| formula | symmetry | case | expt. | theory | remark | result |
|---|---|---|---|---|---|---|
| LaLuO3 | P3m1 | +2% biaxial strain in the (0001) plane, other dimensions held | LaLuO3 (Pnma): optical gap 5.6 eV (at an unstated temperature, on a single crystal) | HSE06@PBE | - | calculated Eg (direct) 5.985 eV |
| Li2Si2O5 | Ccc2, orthorhombic | biaxially strained by +1% in the (001) plane | - | GLLB-SC | doubtful | directional harmonic mean hole mass ⟨1/mh*⟩⁻¹ 5.313 m_0 |
| BiNb2Ge2Sb | P4mm | - | - | PW91 | - | electronic DOS in a window of about ±0.2 eV centered on the Fermi energy 0.282 states/eV per atom |
| B2 TiAl | Pm-3m | - | - | PBE | doubtful: it includes the strain energy of another functional's geometry | relative total energy (P3m1 phase taken as zero) -163.7 meV/atom |
| Sr2HfZrO6 | Pmm2, orthorhombic | - | - | MACE-MPA-0 (machine-learned potential) | - | K0 142 GPa |
| HfTiO4 | I-4m2 | +0.75% shear strain between [110] and [001] | - | PBE | doubtful: the cells may differ in a second way, such as a distortion that only some of them made, so their differences needn't come from the stated change | electron band mass 1.00 m_0 |
| HfZrMoN3 | Imm2, orthorhombic | - | - | PBEsol | - | cell volume per atom 11.5 Å³ per atom |
| tetradymite-type Sb2SeTe2 | R-3m | +2% biaxial strain in the (0001) plane | - | PBE+D3(BJ) | - | E_strain 5.522 meV/atom; average of the two in-plane principal stresses (tension taken as positive) 1.469 GPa |
| TaC | F-43m | - | - | LDA | - | electronic DOS in a window of about ±0.2 eV centered on the Fermi energy 0.361 states/eV per atom; average band velocity magnitude at EF 6.944 10⁵ m/s; ΔE relative to the B1 phase 641.5 meV/atom |
| WSMoO9 | P2/m, monoclinic | - | - | PBE | - | formation enthalpy -1.27 eV/atom |
| MoSe2 | - | free-standing 2D crystal, uniaxially strained in-plane by +2.4%, normal to a shortest lattice vector | - | LDA | - | electron affinity χ 3.91 eV |
| ordered Sn0.5Si0.5O2 | P2, monoclinic | -3% uniaxial deformation along [010] | - | PBEsol | doubtful | directional harmonic mean hole mass ⟨1/mh*⟩⁻¹ 6.836 m_0 |
| HfV2TiSi4 | R3m, rhombohedral | with the lattice vectors of HfTa2TiSi4 | - | rSCAN | - | calculated energy gap 0.00 eV |
| Sn4Ge3C | P-43m, cubic | -1.2% uniaxial deformation along [111] | - | CHGNet 0.3.0 (machine-learned potential) | - | cell volume per atom 25.5 Å³ per atom |
| Nb3Ga | Pm-3n, cubic | with the lattice vectors of V3Ga | - | PBEsol | - | mean nearest-neighbor separation 2.440 Å; Nb-site bond length averaged over the 14 nearest neighbours 2.755 Å |
| LiCa2LaTi4O12 | I4/mmm, tetragonal | at 4 GPa | - | PBE+U | - | electron band mass 0.62 m_0 |